Calculations on YSbS3 in P2_1/m, #11 with hybrid DFT (HSE06) yield a calculated E_gap of 1.39 eV.
Calculations on Ni5AlSe2 in I4/mmm with HISS yield a calculated E_gap of 0.00 eV.
Calculations on GaAlSe3 in Cmc2_1, #36 with MN12-SX yield a calculated E_gap of 1.80 eV.
With HSE12s, we obtain for the (010) facet of Mg4La2IrRh in Amm2, #38 (thickness t = 6.2 Å) a calculated E_gap of 0.00 eV.
With DFT (PBEsol), we obtain for the (100) facet of LaRuFeSi2 in I-4m2, #119 (thickness t = 4.1 Å) a calculated E_gap of 0.00 eV.
With N12, we obtain for the (100) facet of CaPdAlSi2 in I-4m2, #119 (thickness t = 8.1 Å) a calculated E_gap of 0.00 eV.
With mBEEF, we obtain for the (001) facet of dilead trioxide in Pnma, #62 (thickness t = 11.7 Å) (remark: doubtful: the cells may differ in a second way, such as a distortion that only some of them made, so their differences needn't come from the stated change) a calculated E_gap of 1.38 eV.
With hybrid DFT (HSE06), we obtain for the (110) facet of VNiGa in I4mm, #107 (thickness t = 15.1 Å) a calculated E_gap of 0.00 eV.
With r2SCAN+D3(BJ), we obtain for TaMo3Se4S2Te2 in Cm, #8 a calculated E_gap of 0.00 eV.
Calculations on TiNbTa4Ni2Al16 in Fmm2 with DFT (r2SCAN) yield a calculated E_gap of 0.00 eV.
Calculations on MgCd3Zn2Te5Se in Cm, #8 with hybrid DFT (HSE06) yield a calculated E_gap of 1.56 eV.
Calculations on the (11-20) facet of BaMnPtO6 in P312, #149 (thickness t = 5.1 Å) with hybrid DFT (HSE06) (remark: doubtful: the cells may be in different spin or electronic states, so their differences needn't come from the stated change) yield a calculated E_gap of 1.87 eV.
With hybrid DFT (HSE06), we obtain for Si2S3O in C2, #5 a calculated E_gap of 4.55 eV.
Calculations on CaMgAu2 in R-3m, #166 with MGGAC yield a calculated E_gap of 0.00 eV.
Calculations on the (010) facet of ZrTiNbN3 in C2/c, #15 (thickness t = 4.7 Å) with HSE12s yield a calculated E_gap of 0.00 eV.
With HSE06+D3, we obtain for a 2D form of Bi2OS2 in C2/m, #12 (thickness of 2 layers) a calculated E_gap of 2.46 eV. As measured, Bi2OS2 (P4/nmm) has an optical gap of 0.99 eV (from a Tauc plot that assumes a direct transition, at an unstated temperature, by diffuse reflectance, on a powder).
Calculations on Rh3Sn in I4/mmm, #139 with r2SCAN+rVV10 yield a calculated E_gap of 0.00 eV.
With HSEsol, we obtain for a slab cut parallel to the (100) plane of Hf2Co2In (about 7 Å thick, orientation given in the ordered crystal's axes, with iridium in place of the outermost cobalt) a calculated E_gap of 0.00 eV.
With hybrid DFT (HSE06), we obtain for the (001) surface of CoNiSi in Pnma (3.5 Å film) a calculated E_gap of 0.00 eV.
Calculations on the (100) facet of Hf5C4N in I4/m, #87 (thickness t = 10.9 Å) with DFT (PBEsol) yield a calculated E_gap of 0.00 eV.
With hybrid DFT (HSE06), we obtain for Ca3MgNb2N6 in P1, #1 a calculated E_gap of 2.77 eV.
With DFT (r2SCAN), we obtain for the (001) facet of VTaO4 in P2_1/c, #14 (thickness t = 7.5 Å) a calculated E_gap of 0.22 eV.
With hybrid DFT (HSE06), we obtain for the (100) facet of ordered HfTa0.5Nb0.5O4 in Cmm2, #35 (thickness t = 10.2 Å) a calculated E_gap of 0.00 eV.
With DFT (PBEsol), we obtain for the (100) facet of LiSr2RuO6 in I4/m, #87 (thickness t = 10.9 Å) a calculated E_gap of 0.00 eV.